crystal, symmetry, system, functional, remark, atomic volume [Å3/atom], experimental value
wurtzite zinc selenide, #186, -1.5% biaxial strain in the (10-10) plane, PBEsol, -, 22.0, unstrained ZnSe (P63mc): volume 22.39 Å³/atom (diffraction)
MoPt4, #87, -, r2SCAN, -, 15.2, -
CdP2 (cadmium diphosphide), #33, -, PBEsol, -, 22.9, volume 23.07 Å³/atom (diffraction)
CeCoFeP2, #119, -, r2SCAN, -, 14.9, -
Al2As4In3N, #8, -, r2SCAN+rVV10, -, 22.8, -
Cu2Pd3W, #123, -, EAM (force field), doubtful: it relaxed to a cell whose proportions differ from the given one's by over 8%, 14.6, -
Cs2HgP2Rb2, #166, -, PBEsol, -, 41.1, -
GaAl3P3As, Amm2, -, GFN1-xTB (tight binding), -, 21.7, -
CdCu6Si, P-6m2, -, PET-MAD-S 1.6 (machine-learned potential), -, 12.6, -
Ag10AuPt, #69, +3% biaxial strain in the (100) plane, HSEsol, -, 17.2, -
MgSnPAs, I212121, -, PET-MAD-S 1.6 (machine-learned potential), -, 26.5, -
CdO5Sr4, #139, -, PBEsol+D3(BJ), -, 15.6, -
ordered CaIn2Si0.5Ge1.5, #8, -, r2SCAN, -, 24.9, -
VP2 (vanadium diphosphide), #12, -, PBEsol, -, 13.2, -
FHO, #19, at 3 GPa, HSE06+D3, -, 8.5, -
MgHfO3 (magnesium hafnate), #161, -, TPSS, -, 11.5, -